GeSiO4(110) surface (C2221, #20), 5.1 Å film
functional: GGA-PBE
mean distance to the nearest neighbour: 1.668 Å
distance between the film's outermost nuclei: 2.387 Å
shortest distance between two atoms: 1.634 Å

orthorhombic germanium monosulfide (Pnma, #62), free-standing 2D crystal, 1 layer
functional: rVV10
cleavage energy: 0.52 J/m2

Ba2AgSb(110) surface (Fm-3m, #225), 8.7 Å film
functional: SevenNet-0 (machine-learned potential)
surface energy: 0.30 J/m2

Bi3SbTe6 (Cm, #8), free-standing 2D crystal, 1 layer
functional: HSE06@PBE
computed smallest direct gap: 1.564 eV

brookite titanium dioxide(010) surface (Pbca, #61), 13.8 Å film
functional: GGA-PBE
ionization energy: 7.84 eV
measured: TiO2 (phase not stated): ionisation energy = 7.3 eV

MgFeF4, (100)-oriented film, about 10 Å thick ({110} on the underlying tetragonal axes), with Br for the outermost F
functional: revPBE
remark: doubtful
work function: 4.87 eV

Nb2O5 (Pmmn), (010) surface, 12.9 Å film
functional: r²SCAN
ionization energy: 6.09 eV
measured: Nb2O5 (phase not stated): ionisation energy = 7.79 eV

baddeleyite-type TaNO(001) surface, 7.7 Å film
functional: GGA-PBE
computed smallest direct gap: 1.990 eV
measured: bulk TaNO (P21/c): smallest direct gap = 2.67 eV (powder, optical)

Hf2Se3S3 (Pm, #6)
functional: HSE06@PBE
computed smallest direct gap: 0.900 eV

Ga4AlP5(100) surface (I-4m2, #119), 7.8 Å film
functional: GGA-PBE
electron affinity: 4.13 eV

Ga2Se2S (P1, #1)
functional: PBE+D4
remark: doubtful: it includes the strain energy of another functional's geometry
energy of mixing from Ga2Se3 and Ga2S3 in the Cc structure: 5.712 meV/atom

TaMoTe2Se2, free-standing 2D crystal
functional: GGA-PBEsol
formation energy: -0.51 eV/atom